Computed values

We ran EAM (force field) on Co2Ni3 [C2/m] and found that its cell volume per atom is 11 Å3/atom.

We ran PBEsol on tetragonal V2B [I4/mcm, No. 140] (at a pressure of 10 GPa) and found that its cell volume per atom is 10 Å3/atom.

Experimentally, unstrained PdGe (Pnma) has a volume of 15.75 Å³/atom (diffraction). We ran PBEsol on MnP-type PdGe [Pnma] (-1.2% biaxial strain in the (001) plane) and found that its cell volume per atom is 16 Å3/atom.

We ran HSE06 on orthorhombic AgBiSb2Te4 [Pmmm, No. 47] (remark: doubtful: it includes the strain energy of another functional's geometry) and found that its relative energy vs. I4/mmm ordering is -3.166 meV/atom.

When tetragonal Mg8Ag6AlSn [I4/mmm, No. 139] is calculated with r2SCAN+SOC (remark: doubtful: it includes the strain energy of another functional's geometry), the E_form is -0.2 eV atom⁻¹.

In the lab, YTaN2O (alloy, Pnma) shows a band gap of 2.1 eV (diffuse reflectance). We ran r²SCAN on YTaN2O [P4mm] and found that its calculated smallest valence-to-conduction band gap at the same k-point is 1.793 eV.

When tetragonal Pt3PdCo4 [P4mm, No. 99] is calculated with EAM (force field), the lowest optical-branch frequency at the BZ center (negative for an imaginary mode) is 52.80 cm-1.

When rhombohedral MgAlAsSe [R3m, No. 160] is calculated with PBEsol, the harmonic mean of the directional hole effective masses is 0.261 m₀.

When trigonal diyttrium triselenide [P-3m1, No. 164] (strained +0.75% in shear between [1-100] and [0001]) is calculated with PBEsol, the lowest photon energy hν with α ≥ 10 μm⁻¹ is 2.143 eV, the reflectance at 589 nm is 33.93 %, the n at 589 nm is 3.736, the k at 589 nm is 0.436, the n at 193 nm is 1.578 and the k at 193 nm is 2.209.

When tetragonal Pt5PbP [P4/mmm, No. 123] (biaxially strained by +1.2% in the (110) plane) is calculated with PBEsol, the average DOS within approximately ±0.2 eV of the Fermi level is 0.365 states/eV per atom, the energy difference ΔE with respect to the unstrained lattice is 5.388 meV/atom and the mean in-plane stress σ∥ (positive = tensile) is 4.344 GPa.

When tetragonal BaAgIn6 [P4/mmm, No. 123] is calculated with PBEsol, the average DOS within approximately ±0.2 eV of the Fermi level is 0.284 states/eV per atom, the G_Hill is 20.70 GPa, the Hill-averaged Young's modulus is 54.08 GPa, the elastic stiffness c11 is 68.58 GPa, the elastic stiffness c12 is 30.66 GPa and the elastic stiffness c13 is 35.45 GPa.

When In2Bi3Sb [P-6m2] (-3% uniaxial strain along [0001]) is calculated with r²SCAN (remark: doubtful: the k-mesh, or the interpolation on it, may be too coarse), the average Poisson strain is 0.503 %.

When tetragonal Ti2Ag2CoCuAl2 [P-4m2, No. 115] is calculated with PET-OMat-S (machine-learned potential), the G_Hill is 32.26 GPa, the Hill-averaged Young's modulus is 89.32 GPa, the elastic stiffness c11 is 198.8 GPa, the elastic stiffness c12 is 67.66 GPa, the elastic stiffness c13 is 120.9 GPa and the elastic stiffness c33 is 144.7 GPa.

We ran SCAN on tetragonal HfTi5Sn4 [P4/m, No. 83] and found that its average DOS within approximately ±0.2 eV of the Fermi level is 0.852 states/eV per atom.

We ran PBEsol on orthorhombic Co3Zn2B2 [Cmmm, No. 65] (using the Co3Al2B2 cell parameters) and found that its average DOS within approximately ±0.2 eV of the Fermi level is 0.761 states/eV per atom, its spin polarization ratio near the Fermi energy is -26.76 %, its G_Hill is 74.57 GPa, its Hill-averaged Young's modulus is 197.5 GPa, its largest local spin magnetic moment μ_spin is 0.739 μB and its νH is 0.325.

We ran AM05 on tetragonal Cr8Ir [I4/mmm, No. 139] (uniaxial strain ∥ [001]: +1.5%) and found that its average DOS within approximately ±0.2 eV of the Fermi level is 1.074 states/eV per atom.